Computed values

| Formula | Symmetry | Case | Method | Remark | Result | measured |
|---|---|---|---|---|---|---|
| V2Mg2I3Br5 | Cm, no. 8 | - | rVV10 | not the ground state | hole eff. mass (directional harmonic avg.) 2.424 mₑ; Voigt–Reuss–Hill shear modulus 10.83 GPa; aggregate Young's modulus Y (VRH) 27.89 GPa; ω_max(Γ) of the simulation cell 256.4 cm⁻¹; largest local spin magnetic moment μ_spin 2.654 Bohr magnetons; alloy formation enthalpy from the P2/m parent compounds MgVI4 and MgVBr4 6.579 meV/atom | - |
| La2BaO4 | Fd-3m, no. 227 | - | r2SCAN | without LO-TO splitting | highest phonon wavenumber at q = 0 (without LO–TO splitting) 488 cm⁻¹ | - |
| Ta3As5 | Cmcm, no. 63 | - | MS-B86bl | - | formation energy per atom -0.1 eV per atom | - |
| SnHgAg2Se2Te2 | Fmm2, no. 42 | - | r2SCAN | - | formation energy per atom -0.2 eV per atom | - |
| Ga3NP2 | I-4m2, no. 119 | -1% uniaxial strain along [001] | rMGGAC | - | theoretical energy band gap 1.1 eV | - |
| Mo3P | Pm-3n, no. 223 | - | optB88-vdW | doubtful | density of states N(E) averaged over approximately EF ± 0.2 eV 0.558 states/eV per atom | - |
| Sn5GeAs6 | Cm, no. 8 | - | r2SCAN+D3(BJ) | without LO-TO splitting | highest phonon wavenumber at q = 0 (without LO–TO splitting) 262 cm⁻¹ | - |
| ordered Mg0.75Cd0.25Te | P-43m, no. 215 | -1% uniaxial strain along [111] | r2SCAN | - | theoretical energy band gap 2.4 eV | Mg0.75Cd0.25Te (alloy, F-43m): band gap 2.8 eV (film) |